Relaxed structures from a DFT study of P on O's site in HfSiO4 (I41/amd)

They can include metastable forms and reference structures, such as a clean host or a free molecule. Learned potentials proposed many of the starting structures, and made any amorphous part.

A periodic cell (Hf16O63PSi16, charge +6, net moment 1 μB), relaxed in HSE06 with forces of up to 0.15 eV/Å left:
96
Lattice="6.5812 -6.5812 5.9708 6.5812 6.5812 5.9708 -6.5812 -6.5812 5.9708" pbc="T T T"
O 1.237 -1.738 2.712
Hf 3.387 1.371 3.885
O 3.468 -3.03 4.086
O 3.459 -0.604 4.103
Si 0.6 -1.738 4.164
O -0.219 -2.973 4.766
O -0.196 -0.477 4.756
Si 3.309 -1.833 5.143
Hf -0.069 -4.972 5.27
O 2.281 -4.956 5.532
O -4.545 -4.986 5.591
O 1.727 -1.756 5.556
O -2.13 -4.859 5.749
O 2.065 1.456 5.719
O 4.49 1.552 5.69
O 4.282 -1.783 6.411
O 4.863 -4.795 6.464
Hf 6.488 -1.56 6.648
Si -3.403 -4.969 6.749
Hf -0.151 -1.715 6.747
Hf 6.566 4.841 6.706
Si 3.178 -4.925 6.841
Si 3.272 1.55 6.782
O 0.055 -3.758 7.124
O 6.582 0.415 7.137
O -0.021 -6.159 7.156
O 6.673 -6.162 7.15
O 6.497 2.837 7.164
O 6.751 -3.712 7.594
P 5.871 -5.015 7.704
O -3.269 -6.157 7.826
O 3.13 -6.202 7.801
O 3.316 2.792 7.812
O 3.02 -3.712 7.877
O 3.251 0.344 7.853
Hf -3.247 -8.284 8.152
Hf 3.249 -8.296 8.176
Si -0.042 -4.945 8.227
Si 6.513 1.622 8.231
Hf 3.275 -1.665 8.382
O 1.173 -1.646 8.53
O -1.198 -8.318 8.625
O -1.251 -1.778 8.641
O 7.799 -1.752 8.6
O 5.358 -1.532 8.583
O 1.191 -8.3 8.691
Si 7.972 -3.484 8.938
O 5.235 -5.083 9.053
O 1.12 -5.025 9.345
O -1.276 -4.845 9.27
O 5.338 1.507 9.341
O 7.738 1.591 9.291
O 7.92 -5.04 9.407
Hf 9.763 1.588 9.535
Hf 3.143 -5.004 9.718
Si 0.01 -1.713 9.68
Si 6.498 -1.575 9.685
Hf 3.308 1.63 9.704
Si -0.036 -8.307 9.752
O 9.498 -2.949 10.044
O 3.275 -9.477 10.087
O 3.318 -7.063 10.079
O 9.894 -0.5 10.073
O 6.782 -3.091 10.247
O 3.302 -2.882 10.158
O 3.28 -0.454 10.184
O -0.028 -0.485 10.741
O -0.144 -7.061 10.794
O 0.038 -2.899 10.777
O -0.079 -9.498 10.884
O 6.579 -0.536 10.863
Hf 0.122 -11.626 10.951
Si 3.232 -8.264 11.153
Hf 6.592 -5.093 11.186
Hf -0.023 -4.945 11.209
Si 3.29 -1.676 11.247
Si 9.783 -1.712 11.169
O 4.496 -4.953 11.499
O 2.042 -4.979 11.591
O 2.004 -8.202 12.231
O 11.038 -1.744 12.218
O 4.42 -8.315 12.294
O 2.08 -1.655 12.321
O 4.547 -1.714 12.27
O 8.6 -1.716 12.277
Si 3.303 -4.937 12.591
Hf 6.585 -1.632 12.827
O 6.534 -3.767 12.981
O 6.474 -6.213 13.085
O 3.291 -6.159 13.678
O 3.268 -3.765 13.698
O 2.794 -10.284 13.792
Hf 3.358 -8.128 14.101
Si 6.51 -4.951 14.099
O 7.763 -4.94 15.156
O 5.34 -4.983 15.261

A periodic cell (Hf16O63PSi16, charge +7), relaxed in DD-RSH-CAM with forces of up to 0.14 eV/Å left:
96
Lattice="6.5812 -6.5812 5.9708 6.5812 6.5812 5.9708 -6.5812 -6.5812 5.9708" pbc="T T T"
O 1.191 -1.738 2.707
Hf 3.395 1.383 3.899
O 3.457 -3.011 4.071
O 3.449 -0.604 4.097
Si 0.674 -1.741 4.203
O -0.189 -2.955 4.774
O -0.158 -0.495 4.761
Si 3.331 -1.826 5.132
Hf -0.085 -4.964 5.265
O 2.305 -4.953 5.539
O -4.555 -4.993 5.602
O 1.76 -1.762 5.553
O -2.154 -4.852 5.744
O 2.079 1.461 5.731
O 4.49 1.573 5.699
O 4.288 -1.777 6.397
O 4.861 -4.814 6.482
Hf 6.661 4.829 6.59
Hf -0.164 -1.717 6.742
Hf 6.5 -1.538 6.651
Si -3.413 -4.968 6.753
Si 3.278 1.565 6.788
Si 3.184 -4.935 6.851
O -0.026 -6.156 7.15
O 0.036 -3.769 7.125
O 6.584 0.447 7.131
O 6.614 -6.225 7.176
O 6.486 2.872 7.174
O 6.755 -3.77 7.591
P 5.857 -5.045 7.705
O -3.281 -6.151 7.82
O 3.122 -6.205 7.815
O 3.298 2.803 7.821
O 3.038 -3.726 7.882
O 3.273 0.368 7.858
Hf -3.26 -8.284 8.154
Hf 3.067 -8.297 8.223
Si -0.041 -4.951 8.223
Si 6.517 1.644 8.227
Hf 3.295 -1.66 8.363
O 1.187 -1.648 8.507
O -1.223 -8.307 8.615
O -1.229 -1.766 8.637
O 7.804 -1.784 8.599
O 5.385 -1.535 8.567
O 1.121 -8.301 8.688
Si 7.952 -3.504 8.916
O 5.236 -5.11 9.049
O 1.116 -5.029 9.338
O -1.258 -4.861 9.278
O 5.345 1.546 9.333
O 7.729 1.598 9.291
O 7.936 -5.034 9.429
Hf 9.755 1.592 9.536
Si 0.036 -1.703 9.645
Hf 3.143 -4.996 9.725
Si 6.511 -1.592 9.674
Hf 3.312 1.624 9.704
Si -0.096 -8.304 9.756
O 3.244 -9.461 10.088
O 3.299 -7.091 10.07
O 3.323 -2.87 10.143
O 9.547 -2.929 10.077
O 9.924 -0.506 10.109
O 6.785 -3.1 10.225
O 3.297 -0.461 10.171
O 0.013 -0.497 10.725
O -0.156 -7.068 10.792
O 0.074 -2.878 10.757
O 6.564 -0.558 10.849
Hf 0.126 -11.608 10.928
O -0.096 -9.486 10.877
Si 3.224 -8.266 11.173
Hf 6.6 -5.102 11.195
Hf -0.022 -4.959 11.197
Si 3.317 -1.676 11.22
Si 9.816 -1.707 11.213
O 4.483 -4.976 11.504
O 2.048 -4.974 11.59
O 2 -8.199 12.232
O 4.404 -8.313 12.303
O 2.101 -1.662 12.282
O 4.531 -1.711 12.269
O 8.598 -1.711 12.288
O 11.049 -1.713 12.314
Si 3.298 -4.948 12.598
Hf 6.545 -1.624 12.804
O 6.53 -3.766 12.983
O 6.477 -6.205 13.085
O 3.28 -6.157 13.692
O 3.261 -3.772 13.69
O 2.787 -10.291 13.81
Hf 3.366 -8.127 14.132
Si 6.508 -4.949 14.092
O 7.752 -4.931 15.152
O 5.349 -4.982 15.256

A periodic cell (Hf16O63PSi16, charge +6, net moment 1 μB), relaxed in DD-RSH-CAM with forces of up to 0.14 eV/Å left:
96
Lattice="6.5812 -6.5812 5.9708 6.5812 6.5812 5.9708 -6.5812 -6.5812 5.9708" pbc="T T T"
O 1.238 -1.74 2.73
Hf 3.394 1.363 3.892
O 3.466 -3.018 4.078
O 3.457 -0.61 4.102
Si 0.63 -1.742 4.185
O -0.194 -2.964 4.787
O -0.163 -0.488 4.776
Si 3.317 -1.832 5.136
Hf -0.086 -4.968 5.27
O 2.316 -4.947 5.536
O -4.542 -4.987 5.592
O 1.746 -1.764 5.55
O 2.079 1.451 5.727
O 4.488 1.549 5.694
O -2.146 -4.857 5.751
O 4.276 -1.782 6.402
O 4.866 -4.786 6.486
Hf 6.494 -1.554 6.646
Hf 6.557 4.835 6.698
Si -3.411 -4.965 6.751
Si 3.192 -4.92 6.849
Hf -0.159 -1.717 6.754
Si 3.279 1.547 6.784
O 6.658 -6.155 7.141
O 0.038 -3.768 7.132
O 6.582 0.421 7.143
O -0.021 -6.15 7.151
O 6.508 2.827 7.16
O 6.755 -3.731 7.608
P 5.871 -5.015 7.706
O 3.131 -6.192 7.801
O -3.276 -6.144 7.825
O 3.308 2.783 7.81
O 3.033 -3.719 7.886
O 3.263 0.354 7.857
Hf -3.251 -8.283 8.152
Hf 3.229 -8.296 8.167
Si -0.04 -4.95 8.228
Si 6.517 1.625 8.231
Hf 3.278 -1.662 8.387
O 1.166 -1.654 8.535
O -1.195 -8.31 8.627
O -1.249 -1.767 8.638
O 7.792 -1.766 8.595
O 5.367 -1.54 8.579
O 1.174 -8.296 8.688
Si 7.973 -3.484 8.937
O 5.244 -5.095 9.046
O 1.116 -5.022 9.341
O -1.263 -4.868 9.274
O 5.346 1.526 9.338
O 7.73 1.593 9.294
O 7.935 -5.026 9.425
Hf 9.757 1.596 9.527
Hf 3.145 -5.008 9.72
Si 0.004 -1.713 9.676
Si 6.5 -1.587 9.677
Hf 3.311 1.635 9.703
Si -0.04 -8.306 9.75
O 9.487 -2.943 10.038
O 3.263 -9.469 10.088
O 3.301 -7.071 10.08
O 9.873 -0.508 10.062
O 6.786 -3.091 10.233
O 3.301 -2.868 10.163
O 3.281 -0.461 10.186
O -0.025 -0.493 10.733
O -0.136 -7.073 10.796
O 0.025 -2.892 10.771
Hf 0.13 -11.632 10.941
O -0.074 -9.492 10.877
O 6.566 -0.553 10.852
Si 3.232 -8.263 11.151
Hf 6.6 -5.099 11.195
Hf -0.017 -4.947 11.208
Si 3.285 -1.672 11.249
Si 9.766 -1.711 11.158
O 4.491 -4.959 11.501
O 2.054 -4.975 11.588
O 2.013 -8.199 12.228
O 11.015 -1.746 12.2
O 4.412 -8.307 12.289
O 2.082 -1.655 12.321
O 4.53 -1.707 12.275
O 8.594 -1.711 12.269
Si 3.304 -4.937 12.59
Hf 6.573 -1.626 12.831
O 6.534 -3.773 12.986
O 6.478 -6.205 13.09
O 3.29 -6.148 13.676
O 3.27 -3.772 13.692
O 2.785 -10.287 13.791
Hf 3.353 -8.12 14.092
Si 6.511 -4.952 14.099
O 7.755 -4.944 15.155
O 5.348 -4.982 15.258
